DFT (r2SCAN) gives LaNiB in P6_3/mmc, hexagonal a ΔEf of -0.2 eV atom⁻¹.

DFT (r2SCAN) gives LaMg2ScO5 in P2_1/c, monoclinic a cell volume per atom of 12 Å3/atom.

DFT (r2SCAN) gives Fe3CoCuAl5 in Pm, monoclinic a shear modulus G of 80 GPa and a modulus of elasticity of 198 GPa.

DFT (r2SCAN) predicts that Fe3Co2Ni in P4/mmm, tetragonal has a mass per unit volume of 8.32 g/cc, an energy relative to the most stable decomposition products of 55 meV/atom, an atomisation energy per atom of 4.81 eV atom⁻¹ and a DOS at EF of 0.87 per eV per atom.

r2SCAN+rVV10 gives YBiCoS5 in P21 a mass per unit volume of 5.32 g/cc, an energy relative to the most stable decomposition products of 96 meV/atom and an atomisation energy per atom of 4.40 eV atom⁻¹.

r2SCAN+rVV10 gives IrWSe5 in P21/c a net magnetization of 0.0 μB/atom.

DFT (r2SCAN) predicts that LiPdAg4 in C2/m, monoclinic has a cell volume per atom of 16 Å3/atom.

the RPA on the volume (on r2SCAN's orbitals) predicts that LaAl2 in I4_1/amd, tetragonal has a RPA atomic volume of 25.22 Å3/atom.

r2SCAN+U predicts that Ni2P2O7 in P-31m, trigonal has a cell volume per atom of 12 Å3/atom. In the lab, Ni2P2O7 (P21/c) shows a volume of 10.68 Å³/atom (diffraction).

DFT (r2SCAN) predicts that Y2Ti2Si3 in C2/c, monoclinic has a ΔEf of -0.8 eV atom⁻¹.

r2SCAN+DMFT at 600 K with a fixed double counting, paramagnetic gives TiCrMnC in P4/nmm, tetragonal (double counting: fixed, bands: r2scan, kelvin: 600) a paramagnetic DMFT band gap of 0.0 eV, a ratio of the DMFT effective mass to the band mass of 1.38, a DMFT electronic specific heat coefficient per formula unit of 9.0 mJ/(mol K²), a maximum persistent local magnetic moment along one axis in the paramagnetic state (DMFT) of 0.40 μB and a largest DMFT instantaneous local moment m_inst along the spin quantisation axis of 1.97 μB.

DFT (r2SCAN) gives Mg3MoN4 in P-1, triclinic a K0 of 150 GPa.

hybrid DFT (HSE06) predicts that Rb2ThIrO6 in R3 has a computed direct gap Eg^dir of 2.14 eV.

r2SCAN+rVV10 predicts that Bi3Sb5Te3Se9 in P2_1/m, monoclinic has a ΔEf of -0.3 eV atom⁻¹.

DFT (r2SCAN) gives KNiO2 in P-1, triclinic a computed VBM–CBM gap of 1.3 eV.

r2SCAN+rVV10 predicts that PtIn2Te5 in P63mc has a ΔEf of -0.3 eV atom⁻¹.